Simulation summary

According to B3LYP, GeSi3 (space group P3m1) (at 2 GPa) has a theoretical direct band gap of 2.061 eV. According to r²SCAN, TaNb₃P₄ (space group Cc, no. 9) (ordered Cc structure with 38% unlike-atom pairs) has a relative energy vs. C2 ordering of 0.016 meV/atom. According to PBE+D3(BJ), NbW₃S₇Se (space group Pm, no. 6) (+1% biaxial strain parallel to (001)) (remark: doubtful: the average over energy may be far from the value at the Fermi level itself, and can even change the other way) has a D(E) averaged from about 0.4 eV below to about 0.4 eV above EF of 0.230 states/eV per atom. At the GFN1-xTB (tight binding) level, Mo4S7Se (space group P3m1) (-1.5% biaxial strain in the (0001) plane) (remark: doubtful: it relaxed to a cell whose proportions differ from the given one's by over 8%) shows a directionally averaged hole effective mass (harmonic mean) of 1.111 m₀, an elastic strain energy of 4.721 meV/atom and an average in-plane normal stress (+ tensile, − compressive) of -2.857 GPa. At the HSE06@PBE level, a sheet of GeSb2Te4 (+1% uniaxial strain in its plane, at right angles to a shortest lattice vector) (remark: doubtful) shows a VBM depth below vacuum of 4.70 eV. According to SevenNet-0 (machine-learned potential), Ta₂NbN₃ (space group P3, no. 143) (remark: without LO-TO splitting) has a highest optical phonon frequency at Γ of 615 1/cm. At the PBE level, MgZn₃O₄ (space group Cm, no. 8) (+3% biaxial strain parallel to (001)) shows a length of lattice vector a of 12.32 Å, a b lattice parameter of 3.392 Å, a lattice parameter c of 5.577 Å, a crystallographic density Dx of 4.681 g/cm³, an average nearest-neighbor distance of 2.009 Å and a shortest O–neighbor distance in the first coordination shell of 1.996 Å. At the PBEsol level, ZrNb2MoN4 (space group Cm) (+3% biaxial strain in the (100) plane) shows a D(E) averaged from about 0.2 eV below to about 0.2 eV above EF of 0.300 states/eV per atom. At the PBEsol level, Pt₃IrAl₄ (space group R3, no. 146) (under uniaxial strain of -2% in the [0001] direction) shows a D(E) averaged from about 0.2 eV below to about 0.2 eV above EF of 0.431 states/eV per atom, an elastic strain energy of 3.570 meV/atom and a σ_uniaxial (tensile > 0) of -4.042 GPa. At the PET-OMAD-S (machine-learned potential) level, Be5S4Se (space group I-4m2) shows an arithmetic mean of the Voigt and Reuss shear moduli of 59.78 GPa, a Hill-averaged Young's modulus of 146.5 GPa, an elastic stiffness c11 of 179.8 GPa, an elastic stiffness c12 of 26.71 GPa, an elastic stiffness c13 of 60.45 GPa and an elastic stiffness c33 of 145.0 GPa. According to PBE+D3(BJ), In2BSb3 (space group Imm2) (+1.2% uniaxial strain along [001]) has a D(E) averaged from about 0.2 eV below to about 0.2 eV above EF of 0.084 states/eV per atom, an elastic strain energy of 0.778 meV/atom and a σ_uniaxial (tensile > 0) of 0.692 GPa. At the PBE level, a sheet of CaCl2 shows a VBM depth below vacuum of 8.40 eV. According to r²SCAN, IrPtSi₂ (space group Pmm2, no. 25) has a formation energy of -0.56 eV/atom. At the PBEsol level, NiAlF₅ (space group C2/m, no. 12) (+0.8% biaxial strain parallel to (001)) shows a largest atomic spin magnetic moment of 1.702 μB, an elastic strain energy of 0.793 meV/atom and an average in-plane normal stress (+ tensile, − compressive) of 2.185 GPa. According to PBE, chalcopyrite AgAlSe2 (space group I-42d) (at 3 GPa) has a theoretical VBM–CBM gap of 1.26 eV. Experimentally, AgAlSe2 (chalcopyrite, I-42d) at ambient pressure has a band gap of 2.55 eV. According to rSCAN, WMo2VTe8 (space group Pm) has a D(E) averaged from about 0.4 eV below to about 0.4 eV above EF of 0.319 states/eV per atom. According to MACE-MPA-0+D3(BJ) (machine-learned potential), beta-GaS (+1% biaxial strain parallel to (0001)) has a volume of 22.5 A^3/atom. As measured, unstrained GaS (P63/mmc) has a volume of 21.57 Å³/atom (diffraction). According to PBEsol, B₆Sb (space group R3̄m, no. 166) has an elastic stiffness c13 of 52.66 GPa, an elastic stiffness c33 of 306.7 GPa, an elastic stiffness c44 of 133.0 GPa, a Poisson's ratio (Voigt–Reuss–Hill average) of 0.178, a speed of sound (longitudinal, polycrystalline) of 8.985 km/s and a transverse sound velocity vt of the polycrystalline aggregate of 5.621 km/s. According to PBEsol, Al₃P₂As (space group P3̄m1, no. 164) (+1% biaxial strain parallel to (0001)) has a volume of 16.9 A^3/atom. According to PBEsol, B2 CoFe (space group Pm3̄m, no. 221) (-2% biaxial strain parallel to (001)) has a crystallographic density Dx of 8.827 g/cm³, an average nearest-neighbor distance of 2.413 Å, a shortest Fe–neighbor distance in the first coordination shell of 2.413 Å, a largest Fe–ligand distance in the first coordination shell of 2.413 Å and an out-of-plane strain normal to (001) of 2.521 %. As measured, unstrained CoFe (wairauite, Pm-3m) has a density of 8.2 g/cm³. At the HSE06 level, a free-standing 2D crystal of Bi₂Se₃ (both in-plane lattice constants changed by +1%) shows a theoretical VBM–CBM gap of 1.34 eV. At the MACE-MPA-0 (machine-learned potential) level, CdZnO₂ (space group Cm, no. 8) shows a volume of 14.6 A^3/atom. According to PBE, V₂MoRu₃Si₃ (space group Amm2, no. 38) (at the lattice parameters of Ta₂MoRu₃Si₃) has a D(E) averaged from about 0.2 eV below to about 0.2 eV above EF of 1.056 states/eV per atom. According to PBE+rVV10L, BaCdSbF (space group P4/nmm, no. 129) has a theoretical direct band gap of 0.263 eV.